{"formula": "NiAs-type baria", "sg": "P6₃/mmc, No. 194", "xc": "MN12-SX", "calculated VBM–CBM gap [eV]": 3.52, "lab value": "BaO (rocksalt, Fm-3m): band gap = 4.0 eV"}
{"formula": "Cs2CdS2", "sg": "Ibam", "case": "-0.8% biaxial strain in the (010) plane", "xc": "PBEsol", "static dielectric constant κ": 9.4}
{"formula": "tetragonal LaBi₂O₄Br", "sg": "P4/mmm, No. 123", "case": "+0.8% uniaxial deformation along [100]", "xc": "r²SCAN+D3(BJ)-ATM", "min. optical phonon freq. at Γ (imag. as negative) [1/cm]": 53.11, "average electronic part of the relative permittivity": 5.513, "directionally averaged long-wavelength refractive index": 2.348}
{"formula": "hexagonal Mo₆As₅P", "sg": "P6̄2m, No. 189", "xc": "PBEsol", "remark": "without LO-TO splitting", "highest-frequency Γ mode without LO–TO splitting [1/cm]": 375}
{"formula": "orthorhombic SnGeO₄", "sg": "Pmmm, No. 47", "xc": "r²SCAN+D3(BJ)-ATM", "calculated E_g^dir [eV]": 1.633}
{"formula": "monoclinic Li₂AlIrO₄", "sg": "P2/m, No. 10", "case": "under biaxial strain of -1% in the (100) plane", "xc": "PBEsol", "remark": "without LO-TO splitting", "highest-frequency Γ mode without LO–TO splitting [1/cm]": 615}
{"formula": "InAl3As4", "sg": "Amm2", "xc": "PBEsol", "min. optical phonon freq. at Γ (imag. as negative) [1/cm]": 47.72, "lattice thermal conductivity (κ_xx + κ_yy + κ_zz)/3 at 300 K [W m-1 K-1]": 22.72, "isotropic average of the lattice thermal conductivity tensor at 300 K in the absence of isotopic disorder [W m-1 K-1]": 22.74}
{"formula": "Ta2AsPO10", "sg": "P-4m2", "xc": "r2SCAN", "average electronic part of the relative permittivity": 3.846, "directionally averaged long-wavelength refractive index": 1.961, "linear birefringence (e-ray index minus o-ray index)": 0.048}
{"formula": "rhombohedral NaPbSeI", "sg": "R3m, No. 160", "xc": "PBEsol", "static dielectric constant κ": 16.9}
{"formula": "Pt3RhCu2Al6", "sg": "I4mm", "case": "+1% biaxial strain in the (001) plane", "xc": "r2SCAN", "min. optical phonon freq. at Γ (imag. as negative) [1/cm]": 43.60}
{"formula": "BeTe", "sg": "P42/mnm", "xc": "HSE06", "calculated E_g^dir [eV]": 2.955, "lab value": "BeTe (F-43m): smallest direct gap = 4.2 eV"}
{"formula": "L12 TiNi₃", "sg": "Pm3̄m, No. 221", "xc": "r2SCAN", "mean atomic volume [Å³/atom]": 11.4, "lab value": "TiNi3 (P63/mmc): volume = 11.67 Å³/atom (diffraction)"}
{"formula": "tetragonal CuAgGaBO₄", "sg": "I4̄, No. 82", "xc": "PBEsol", "ΔH_f [eV atom⁻¹]": -1.35}
{"formula": "monoclinic Cs₃RbAg₂Bi₂", "sg": "Pm, No. 6", "xc": "WC", "remark": "doubtful: it includes the strain energy of another functional's geometry", "ΔH_f [eV atom⁻¹]": -0.31}
{"formula": "Au2CdSiSe3Te", "sg": "Cm", "xc": "r2SCAN", "remark": "without LO-TO splitting", "highest-frequency Γ mode without LO–TO splitting [1/cm]": 395}
{"formula": "tetragonal Pt₂CoAl", "sg": "P4/mmm, No. 123", "xc": "HSE12", "remark": "without LO-TO splitting", "highest-frequency Γ mode without LO–TO splitting [1/cm]": 254}
{"formula": "Li2SrCaBi2", "sg": "P-3m1", "case": "on the lattice of Li2SrCaSb2", "xc": "LDA", "calculated VBM–CBM gap [eV]": 0.33}
{"formula": "LaIrGe2Sn", "sg": "I4mm", "xc": "r2SCAN", "ρ [g/cm^3]": 9.098, "average nearest-neighbor distance [angstrom]": 2.664, "a-axis lattice constant [angstrom]": 4.587, "c lattice constant [angstrom]": 10.33, "average distance from the Ir site to its 5 nearest neighbors [angstrom]": 2.488}
{"formula": "orthorhombic CsBi₂F₇", "sg": "Cmmm, No. 65", "xc": "r²SCAN+D3(BJ)-ATM", "mean atomic volume [Å³/atom]": 19.5}
{"formula": "trigonal Ga₇AlS₈", "sg": "P3m1, No. 156", "case": "+0.5% uniaxial deformation along [112̄0]", "xc": "r²SCAN+D3(BJ)", "a-axis lattice constant [angstrom]": 3.577, "c lattice constant [angstrom]": 31.10, "ρ [g/cm^3]": 3.706, "average nearest-neighbor distance [angstrom]": 2.323, "min. S–1NN distance [angstrom]": 2.306, "maximum distance from S to its first-shell neighbors [angstrom]": 2.333}
{"formula": "monoclinic Mg₂Cd₄SeSTe₄", "sg": "C2, No. 5", "xc": "r2SCAN", "polycrystalline longitudinal sound velocity [km s⁻¹]": 3.642, "speed of sound (shear waves, polycrystal) [km s⁻¹]": 1.787, "Θ_D (elastic) [K]": 195.8}
{"formula": "Na2CdTe2", "sg": "P3m1", "xc": "SOGGA", "hole effective mass (harmonic mean over directions) [m0]": 0.247}
{"formula": "monoclinic CaThBr₆", "sg": "C2/m, No. 12", "xc": "r²SCAN+D3(BJ)", "remark": "without LO-TO splitting", "highest-frequency Γ mode without LO–TO splitting [1/cm]": 223}
{"formula": "cubic Ta₃Sn", "sg": "Pm3̄n, No. 223", "case": "-0.5% uniaxial deformation along [111]", "xc": "PET-OMAD-S (machine-learned potential)", "mean atomic volume [Å³/atom]": 18.1, "lab value": "unstrained Ta3Sn (Pm-3n): volume = 18.36 Å³/atom (diffraction)"}
{"formula": "monoclinic Fr₂KIBr₂", "sg": "C2/m, No. 12", "xc": "mBEEF", "remark": "doubtful: it includes the strain energy of another functional's geometry", "ΔH_f [eV atom⁻¹]": -1.94}
{"formula": "trigonal B₂AsP", "sg": "P3m1, No. 156", "case": "superlattice, 3/3 stacking", "xc": "PET-OMat-S (machine-learned potential)", "mean atomic volume [Å³/atom]": 12.9}
{"formula": "orthorhombic La₂ZnCu₃", "sg": "Pmm2, No. 25", "xc": "PET-OMat-S (machine-learned potential)", "B_0 [GPa]": 60}
{"formula": "orthorhombic OsPSb", "sg": "Pmn2₁, No. 31", "xc": "PBEsol", "remark": "doubtful", "average electronic part of the relative permittivity": 20.89, "lattice thermal conductivity (κ_xx + κ_yy + κ_zz)/3 at 300 K [W m-1 K-1]": 30.21, "isotropic average of the lattice thermal conductivity tensor at 300 K in the absence of isotopic disorder [W m-1 K-1]": 31.32, "directionally averaged long-wavelength refractive index": 4.570}
{"formula": "monoclinic MoAs₂ (molybdenum diarsenide)", "sg": "C2/m, No. 12", "xc": "optPBE-vdW", "mean atomic volume [Å³/atom]": 17.6, "lab value": "MoAs2 (C2): volume = 16.77 Å³/atom (diffraction)"}
{"formula": "orthorhombic GeSi₅C₂", "sg": "Pmm2, No. 25", "xc": "AM05", "density of states within about 0.2 eV of the Fermi energy [states/eV per atom]": 0.138}
{"formula": "InAl2NP2", "sg": "Imm2", "case": "at 8 GPa", "xc": "r2SCAN", "a-axis lattice constant [angstrom]": 3.682, "unit-cell edge length b [angstrom]": 10.84, "c lattice constant [angstrom]": 5.135, "ρ [g/cm^3]": 3.966, "average nearest-neighbor distance [angstrom]": 2.056, "min. In–1NN distance [angstrom]": 2.201}
{"formula": "trigonal WMoS₃Se", "sg": "P3m1, No. 156", "case": "+3.6% strain along [0001], no Poisson relaxation", "xc": "PBEsol+DMFT", "calculated VBM–CBM gap [eV]": 0.73}